Q: What does rigid-ion Morse (force field) give for orthorhombic MgZnGeO₄ [Imma]?
A: The average volume per atom is 10 A^3/atom.

Q: What does r²SCAN give for a neutral Mo-on-Nb antisite in trigonal NbMo₂ [P3̄m1] (27-atom simulation cell, Mo-rich chemical potentials)?
A: The energy of formation is -0.1 eV.

Task: estimate the r²SCAN result for the (101̄0) face of trigonal CoCuSn₂ [P3̄m1] (t_film = 13.8 Å).
Answer: average DOS within approximately ±0.2 eV of the Fermi level 0.632 states/eV per atom

Task: estimate the PBEsol result for a neutral missing O atom (3-fold site) in hexagonal InAlO₃ [P6₃/mmc] (30-atom supercell).
Answer: average outward displacement of the defect's nearest neighbors 0.006 Å and maximum host-atom displacement 0.040 Å

Measurements on MgO (Fm-3m) find a shear modulus of 128 GPa, a Young's modulus of 294.7 GPa (ceramic, 298 K, density 3.506 g/cm3), a C11 of 297.08 GPa (single crystal, 298 K), a C12 of 95.36 GPa, a C44 of 148 GPa (single crystal, 298 K, adiabatic) and a Poisson's ratio of 0.18 (rock salt, 293 K).
Task: estimate the revPBE+D3(BJ) result for MgO [Fm-3m].
Answer: shear modulus (VRH average) 136.2 GPa, aggregate Young's modulus Y (VRH) 316.1 GPa, elastic tensor component C11 308.0 GPa, elastic tensor component C12 79.11 GPa, elastic tensor component C44 152.9 GPa and νH 0.161

Q: What does PBEsol give for the (110) surface of WSnTe4 [Imma] (11.1 Å film)?
A: The surface energy is 0.2 J m⁻².

Q: What does r²SCAN give for a neutral Au vacancy in CaAuAs [P63/mmc] (24-atom cell)?
A: The average outward displacement of the defect's nearest neighbors is -0.120 Å and the maximum host-atom displacement is 0.120 Å.

Q: What does rVV10 give for a neutral missing C atom (site 1 of 4) in monoclinic Sn₅C₄Ge [Cm] (30-atom supercell)?
A: The average DOS within approximately ±0.4 eV of the Fermi level is 0.214 states/eV per atom.